Calculated properties

Compound	Space group	System	Method	Remark	Result	observed
ZnBeS₂	R3m	-	DFT-LDA	-	electron effective mass 0.40 m0	-
RuZrSr₂O₆	P4/mmm	-	LAK	not the ground state; doubtful: it includes the strain energy of another functional's geometry	formation energy per atom -2.85 eV/atom	-
TiAu2	I4/mmm	-0.8% biaxial strain in the (001) plane	DFT (r2SCAN)	without LO-TO splitting	maximum zone-center phonon frequency (no LO-TO splitting) 222 cm^-1	-
Hf₂TiKO₆	Amm2	-	MACE-MPA-0+D3(BJ) (machine-learned potential)	without LO-TO splitting	maximum zone-center phonon frequency (no LO-TO splitting) 770 cm^-1	-
Mo₂HfN₃	C2/m	+1.6% uniaxial strain along [010], other dimensions held	DFT (r2SCAN)	-	DOS within ~0.4 eV of E_F 0.346 states/eV per atom; E(ε) − E(0) 4.166 meV per atom; stress along the uniaxial loading direction (positive for tension) 7.744 GPa	-
WSSe	R3m	at 2 GPa	PBE+D3(BJ)	-	calculated minimum direct band gap 1.848 eV	WSSe (alloy, P63/mmc): optical gap 1.77 eV (1 layer, micro-photoluminescence peak)
Mo₂S₃Se	P3̄m1	+4.5% shear strain between [1-100] and [11-20]	MACE-MPA-0+D3(BJ) (machine-learned potential)	-	E(ε) − E(0) 12.13 meV per atom; shear stress 4.668 GPa	-
PdSe₂	Pa3̄	+1.5% biaxial strain in the (110) plane	DFT-LDA	-	calculated band gap E_g 0.00 eV	unstrained PdSe2 (Pbca): band gap 0.4 eV (powder, resistivity)
Sc2InGaO6	R3	R3 order with 23% unlike pairs	DFT-LDA	doubtful: it includes the strain energy of another functional's geometry	energy difference ΔE with respect to the R3 arrangement having 54% dissimilar-atom pairs -1.659 meV per atom	-
Mg2ZnO3	Immm	+4.5% biaxial strain in the (001) plane	GLLB-SC	doubtful	hole effective mass m_h* harmonically averaged over directions 2.978 m0	-
W₂S₃Se	-	2D sheet, +1% uniaxial strain in its plane, at right angles to a shortest lattice vector, other dimensions held	DFT (r2SCAN)	-	calculated band gap E_g 1.93 eV	-
TaRuBa₂O₆	Fm3̄m	-	MACE-MPA-0 (machine-learned potential)	-	average volume per atom 13.8 Å3/atom	-
ZnSiCl₆	P3̄	-	PET-MAD-S 1.6 (machine-learned potential)	-	formation energy per atom -1.17 eV/atom	-
Sc2O2S	I4/mmm	-	DFT (PBEsol)	-	hole effective mass m_h* harmonically averaged over directions 0.607 m0	-
FePtNi	P3m1	-2% biaxial strain in the (0001) plane	PW91	-	average volume per atom 12.8 Å3/atom	-
Nb₂LiKO₆	R32	at 6 GPa	SevenNet-0 (machine-learned potential)	-	average volume per atom 12.0 Å3/atom	-